Computed values

| formula | space group | case | method | remark | result | experimental value |
|---|---|---|---|---|---|---|
| Cr3Sc2Si4 | P41212, no. 92 | - | r2SCAN | - | heat of formation -0.53 eV per atom | - |
| Ag2BaSe2 | P-3m1, no. 164 | - | HSE06 | - | calculated minimum direct energy gap 1.61 eV; calculated Eg^SOC 1.49 eV | - |
| Ca2OSb2Sr2 | I4/mmm, no. 139 | - | derived from diffusion Monte Carlo on cohesion (with LDA's fixed nodes) and from the RPA on formation and cohesion (on r2SCAN's orbitals) | - | cohesive-energy deficit in the random-phase approximation (RPA) 0.12 eV per atom | - |
| AgF5Li2(11-2) slab | C2/m, no. 12 | - | r2SCAN | perhaps lowered by a distortion | surface energy per unit area 0.13 J/m2 | - |
| AsSb | R3m, no. 160 | - | r2SCAN | - | ρ_calc 6.11 g/cm^3; ΔE vs. competing phases -2 meV per atom; energy of cohesion 2.70 eV per atom; Fermi-level density of states 0.10 per eV per atom | AsSb (allemontite, R-3m): density = 6 g/cm³ |
| LiCa2C3H | P4/mbm | - | HSE06 | - | calculated minimum direct energy gap 2.36 eV | - |
| Sr2CaP4 | Fdd2 | - | r2SCAN | - | ρ_calc 3.22 g/cm^3; ΔE vs. competing phases 15 meV per atom; energy of cohesion 3.89 eV per atom | - |
| K2O8S2Sr | R-3m, no. 166 | - | r2SCAN | - | bulk modulus B 48 GPa | - |
| CeHf3O8 | P-1, no. 2 | - | HSE06 | - | calculated band gap 3.93 eV | - |
| Rb2SrBe2H8 | R-3m | - | HSE06 | - | calculated minimum direct energy gap 5.68 eV | - |
| Ti2VO5 | C2/c | - | r2SCAN | the magnetic order is undecided | total magnetic moment per atom 0.00 μ_B/atom | - |
| Sc3Au4Zn2 | Amm2 | - | r2SCAN | - | mean linear thermal expansion coefficient at 300 K within the full quasi-harmonic approximation (r2SCAN) 15.0 ppm/°C; proportion of the positive part of the thermal expansion coefficient α at 300 K cancelled by phonons with Grüneisen parameter γ < 0, from the r2SCAN functional 0.00 % | - |
| NTi4Zr | C2/c, no. 15 | - | r2SCAN | - | shear modulus of elasticity 67 GPa; Young modulus 173 GPa | - |
| CuFe2GaTe4(111) slab | I-42m, no. 121 | - | r2SCAN+rVV10 | - | surface energy per unit area 0.52 J/m2 | - |
| alpha-CuO6V2 | P-1, no. 2 | - | r2SCAN+U+rVV10 | - | maximum magnetic moment on an individual atom 0.71 Bohr magnetons; μ_0M_s 0.00 T; E(lowest non-FM order) − E(FM) -6 meV per magnetic atom | ordered moment = 0.72 μB (triclinic, for Cu, 0 K, powder neutron diffraction with NMR extrapolation) |
| gamma-O5Ti3 | C2/c, no. 15 | - | spin-polarised G₀W₀@HSE06 (with PBEsol+U's spin-orbit coupling added) | - | energy separation between spin-up and spin-down conduction band minima from one-shot GW on HSE06 with spin-orbit interaction 0.07 eV; QP band gap Eg (G0W0/HSE06, with SOC) 0.76 eV; E(lowest empty d) − E_CBM (G₀W₀/HSE06 + SOC) 0.00 eV | - |
| MgInAlTe4 | I-4 | - | HSE06 with spin-orbit coupling | - | valley splitting Δv of the valence band edge at the HSE06 level 0.000 meV; HSE06 lowest direct band gap minus fundamental band gap, both including spin–orbit coupling 0.18 eV | - |
| CaO9V4 | P4/n, no. 85 | - | r2SCAN+U+rVV10 | the magnetic order is undecided | maximum magnetic moment on an individual atom 0.70 Bohr magnetons; μ_0M_s 0.00 T; E(lowest non-FM order) − E(FM) -4 meV per magnetic atom | - |
| LiMnO4P | Cc, no. 9 | - | r2SCAN+U | - | ρ_calc 2.96 g/cm^3; ΔE vs. competing phases 34 meV per atom | LiMnO4P (lithiophilite, Pnma): density = 3.5 g/cm³ |
| C4CrTi4 | I4/m, no. 87 | j: 0.3, double counting: fixed, bands: pbesol, kelvin: 600 | PBEsol+DMFT at 600 K with J = 0.3 eV and a fixed double counting, paramagnetic | - | energy gap from paramagnetic DMFT 0.0 eV; DMFT quasiparticle mass enhancement m*/mb 1.30; Sommerfeld coefficient γ per formula unit from DMFT 16.9 mJ/(mol K²); DMFT long-time local moment along one axis in the paramagnetic state, maximum over sites 0.50 Bohr magnetons; largest equal-time local moment ⟨m_z²⟩^(1/2) from dynamical mean-field theory (DMFT) 1.83 Bohr magnetons | - |
| Fe2KLiO12Si4 | C2, no. 5 | - | derived from the RPA on the spins' coupling (on r2SCAN+U's orbitals) | - | RPA stabilization energy of the lowest antiferro- or ferrimagnetic order over FM 6.9 meV per magnetic atom | - |
| Cs2F6RbSc | Fm-3m, no. 225 | - | r2SCAN | - | shear modulus of elasticity 15 GPa; Young modulus 39.5 GPa | - |
| GaMg | I41/a, no. 88 | - | r2SCAN | - | heat of formation -0.17 eV per atom | formation enthalpy = -26 kJ/mol (referred to solid Mg and solid Ga) |
| Ca3MnZr4F24 | Pm-3m | - | r2SCAN | - | ρ_calc 2.74 g/cm^3; ΔE vs. competing phases 40 meV per atom; energy of cohesion 5.63 eV per atom | - |